Computed values

In8P5Sb3 (Pm), antimony-site tellurium (Te(Sb)) (site 1 of 3), 1 in 6 by MACE-MPA-0+D3(BJ) (machine-learned potential) → substitution energy E_sub -0.27 eV
Mn2Ga2Sn (P-3m1) by PET-OMat-S (machine-learned potential) → formation enthalpy 0.01 eV per atom
ZrNiIr (Imma) by mBEEF → density of states within about 0.4 eV of the Fermi energy 0.907 states/eV per atom
Zr5Fe4Rh (P4/mmm), (110) facet, 8.9 Å film by DFT-PBEsol → surface energy per unit area 2.05 J/m2
ω-tungsten diboride by r²SCAN+SOC → density of states within about 0.4 eV of the Fermi energy 0.262 states/eV per atom
PdNi7Ge4 (Pm) by vdW-DF → density of states within about 0.4 eV of the Fermi energy 0.461 states/eV per atom
Ba8Zn3HgAs2P6 (P1) by DFT-r2SCAN → calculated band gap 0.66 eV
NiCu2Sn4 (C2/m), (010) facet, 4.1 Å film by r²SCAN+rVV10 → density of states within about 0.2 eV of the Fermi energy 0.527 states/eV per atom
Ca2Mg2Cu (R-3m), (11-20) facet, 7.8 Å film by DFT-HSE06 → density of states within about 0.2 eV of the Fermi energy 0.689 states/eV per atom
Sc3Cd2InO8 (Cm), cadmium-site gallium (Ga(Cd)) (site 2 of 2), 25% Ga by DFT-r2SCAN → unit-cell parameter a 18.20 angstrom, cell parameter along the b axis 3.453 angstrom, c-axis lattice parameter 5.970 angstrom, average distance from the dopant site to its 4 nearest neighbors 1.868 angstrom, relative variation of the volume per atom -1.512 %
Zn2V3O8 (C2/m), vanadium-site niobium (Nb(V)) (site 1 of 2), 1 in 6 by DFT-HSE06 → unit-cell parameter a 10.55 angstrom, cell parameter along the b axis 5.754 angstrom, c-axis lattice parameter 5.020 angstrom, average distance from the dopant site to its 6 nearest neighbors 1.970 angstrom, relative variation of the volume per atom 2.908 %
BiIn2Sb3Te9 (Cm), ultrathin sheet, 1 layer by r²SCAN+D3(BJ)-ATM → calculated smallest valence-to-conduction band gap at the same k-point 0.386 eV
TiNi2Al (P6_3/mmc), neutral titanium on the nickel site (Ti(Ni)), 32-atom cell by DFT-PBEsol → density of states within about 0.4 eV of the Fermi energy 0.725 states/eV per atom
Hg2MgZnSe4 (I-4) by WC → atomic volume 26.8 Å^3/atom
germanium monoxide (GeO) (Imm2), ultrathin sheet, 2 layers by DFT (LDA) → calculated smallest valence-to-conduction band gap at the same k-point 2.652 eV
Mn3Ru2CoAs3 (Amm2), (010) facet, 11.0 Å film by DFT-r2SCAN → mean nearest-neighbor separation 2.462 angstrom, extent of the slab's atomic coordinates along the surface normal 9.786 angstrom, shortest interatomic contact 2.338 angstrom
Zr5P2Se4 (C2/m), neutral phosphorus interstitial (P(i)), 33-atom cell by vdW-DF3-opt1 → density of states within about 0.4 eV of the Fermi energy 0.378 states/eV per atom
silver tetrachloroaurate (AgAuCl4) (C2/c) by HSE06+D3 → atomic volume 25.6 Å^3/atom [experimental value: volume 24.88 Å³/atom (diffraction)]
MgTi4N5 (Immm), neutral nitrogen interstitial (N(i)), 50-atom cell, from the pure elements by BEEF-vdW (remark: doubtful: it includes the strain energy of another functional's geometry) → defect formation enthalpy ΔHf 4.42 eV
palladium(II) selenide (PdSe) (P4_2/mmc), selenium-site arsenic (As(Se)), 6.25% As by MS-B86bl → density of states within about 0.4 eV of the Fermi energy 0.434 states/eV per atom
IrCo2Pt (P4/nmm) by DFT-PBEsol → B0 260 GPa
Rh2CuAl (P4/mmm), aluminum-site mercury (Hg(Al)), 1 in 8 by DFT-PBEsol → density of states within about 0.4 eV of the Fermi energy 0.870 states/eV per atom
InAlSe3, ultrathin sheet by BLYP (remark: doubtful) → ionization potential 5.96 eV
MgLa2Zn4Si3 (P-4m2) by DFT-PBEsol → formation enthalpy -0.44 eV per atom
WMoGe2Si2 (P4/mmm), neutral vacant molybdenum site (Va(Mo)), 24-atom cell, from the pure elements by MACE-MPA-0 (machine-learned potential) → defect formation enthalpy ΔHf 2.36 eV
Co5Se8 (I-4m2), neutral oxygen in an interstitial position (O(i)), 26-atom cell, Co-rich by r²SCAN-L (remark: doubtful: it includes the strain energy of another functional's geometry) → defect formation enthalpy ΔHf 0.09 eV
La4As3N (Pm-3m) by DFT-PBEsol → θD from elastic constants 300.3 K
Ag2HgGeS3Te (Cm) by DFT-PBEsol → polycrystalline shear modulus in the Voigt-Reuss-Hill approximation 15.80 GPa, polycrystalline Young's modulus (Hill) 42.71 GPa, isotropic Poisson ratio (VRH) 0.352, longitudinal sound speed in the polycrystalline material 3.358 km/s, polycrystalline transverse sound velocity 1.606 km/s, θD from elastic constants 186.0 K
Cu4GaTe5 (R3m) by DFT-PBEsol → softest optical mode frequency at q = 0 (negative if unstable) 23.09 cm^-1
In3Sn (I4/mmm), (100) surface, 9.4 Å film by DFT-HSE06 (remark: doubtful: it includes the strain energy of another functional's geometry) → surface energy per unit area 0.41 J/m2
La2NiS (Cmcm), (001) surface, 8.2 Å film by DFT-PBEsol → density of states within about 0.2 eV of the Fermi energy 0.639 states/eV per atom
MoCS (Cmc2_1) by DFT-PBEsol → calculated band gap 0.00 eV